Simulation summary

Q: What does RPBE give for Li$_{10}$Cu$_2$BN$_5$ (space group R-3m, #166) (compare: mixture)?
A: The V$_0$ (RPBE) is 10.67 Å3/atom and the RPBE formation energy is -0.373 eV per atom.

Q: What does r2SCAN+U give for Na$_3$CrO$_4$ (space group I-42m, #121)?
A: The formation enthalpy is -1.94 eV per atom.

Q: What does HSE06 give for Ba$_2$Pb (space group Pnma, #62)?
A: The computed band-gap energy is 0.38 eV.

Q: What does r2SCAN+rVV10 give for La$_3$NbS$_6$ (space group R-3c, #167)?
A: The largest atomic magnetic moment is 0.93 μB, the μ$_{0M}$ is 0.00 T, the absolute DOS spin polarization at E$_F$ is 0.0 % and the lowest energy among non-FM spin configurations, referenced to FM is -10.2 meV per magnetic atom.

Q: What does r2SCAN give for TcSb (space group Pnma)?
A: The cell volume per atom is 18.4 Å3/atom.

Task: estimate the r2SCANh result for MnFeF$_6$ (space group C2/c, #15).
Answer: cell volume per atom 12.5 Å3/atom

Q: What does r2SCAN+U give for KSrCrF$_6$ (space group P6$_3$, #173) (remark: the magnetic order is undecided)?
A: The net magnetization is 0.33 μB/atom.

Task: estimate the HSE06 result for Na$_2$PtO$_2$ (space group Immm, #71).
Answer: cell volume per atom 13.6 Å3/atom
Experimentally, it has a volume of 13.71 Å³/atom (diffraction).

Task: estimate the HSE06 result for Tl$_3$PO$_4$ (space group Fm-3m, #225).
Answer: computed band-gap energy 0.67 eV

Task: estimate the r2SCAN result for Ca$_2$TaMoO$_6$ (space group P2$_1$/c, #14).
Answer: cell volume per atom 12.2 Å3/atom

Q: What does r2SCAN+rVV10 give for TlSnBr$_3$ (space group R3, #146)?
A: The formation enthalpy is -0.81 eV per atom.

Task: estimate the optB86b-vdW result for Cs$_3$TlPoS (space group P-1, #2).
Answer: formation enthalpy -0.90 eV per atom

Q: What does r2SCAN0 give for TlB2F7 (space group R-3m)?
A: The net magnetization is 0.00 μB/atom.

Task: estimate the r2SCAN result for ordered Sr$_{0.5}$Ca$_{0.5}$SiN$_2$ (space group P222$_1$, #17).
Answer: density 3.96 g/cm3 and cohesive energy (E$_{coh}$) 5.42 eV per atom

Q: What does r2SCAN+rVV10 give for CsMn2Zn2As3 (space group P4mm)?
A: The net magnetization is 0.00 μB/atom.

Task: estimate the PBE result for B2 PdAl (space group Pm-3m) (no spin).
Answer: modulus of rigidity 52 GPa and elastic modulus 139 GPa

Task: estimate the r2SCAN result for CsTlHfF$_6$ (space group P-3, #147).
Answer: computed band-gap energy 6.23 eV

Q: What does r2SCAN give for ScP$_5$ (space group P2$_1$/m, #11)?
A: The formation enthalpy is -0.53 eV per atom.

Task: estimate the r2SCANh result for β-NaFeO$_2$.
Answer: net magnetization 0.00 μB/atom
As measured, NaFeO2 (R-3m) has a saturation moment per atom of 1.25 μB (in a saturating field, pulsed-field magnetization to 25 T).

Task: estimate the r2SCAN result for LaCoSi (space group I4$_1$md, #109).
Answer: cell volume per atom 20.8 Å3/atom

Q: What does HSE06 give for NaAlSiC2 (space group P3m1)?
A: The formation enthalpy is 0.03 eV per atom.

Q: What does r2SCAN give for Mn3CN (space group I4mm)?
A: The net magnetization is 0.00 μB/atom.

Q: What does HSE06 give for AgBiSn$_2$Se$_4$ (space group C2/m, #12)?
A: The computed minimum direct band gap is 0.49 eV.

Task: estimate the r2SCAN+rVV10 result for ordered Cs$_{0.5}$Li$_{0.5}$MnAs (space group P4/nmm, #129).
Answer: density 4.86 g/cm3, signed distance to the hull of all other phases (positive above) 22 meV atom⁻¹ and cohesive energy (E$_{coh}$) 3.24 eV per atom

Task: estimate the r2SCAN+rVV10 result for PdTeCl$_2$ (space group P-1, #2).
Answer: net magnetization 0.00 μB/atom

Task: estimate the G0W0@r2SCAN result for KSbS$_2$ (space group C2/c, #15) (start: r²SCAN).
Answer: smallest direct energy gap from single-shot GW with r²SCAN orbitals and eigenvalues 2.92 eV and G₀W₀/r²SCAN gap difference E$_g$(direct) − E$_g$(fundamental) 0.02 eV
Experimentally, it has a band gap of 1.67 eV (polycrystal, 300 K, database entry flagged as not calculated).

Q: What does r2SCAN give for TlZrSe$_2$ (space group P6$_3$/mmc, #194) (treated as non-magnetic)?
A: The modulus of rigidity is 18 GPa and the elastic modulus is 49 GPa.

Q: What does r2SCAN give for Ba4Ta2O9 (space group P-3m1)?
A: The net magnetization is 0.00 μB/atom.

Task: estimate the HSE06 result for ZnGeN$_2$ (space group Pmc2$_1$, #26).
Answer: net magnetization 0.00 μB/atom

Task: estimate the r2SCAN result for KCdGaS$_3$ (space group P222$_1$, #17).
Answer: net magnetization 0.00 μB/atom

Q: What does r2SCAN give for Ra$_4$Cu$_3$TeO$_{12}$ (space group R-3m, #166)?
A: The density is 8.29 g/cm3, the signed distance to the hull of all other phases (positive above) is 77 meV atom⁻¹, the cohesive energy (E$_{coh}$) is 4.36 eV per atom and the N(E$_F$) is 0.34 per eV per atom.

Q: What does r2SCAN give for GaVO$_4$ (space group Cmcm, #63)?
A: The net magnetization is 0.00 μB/atom.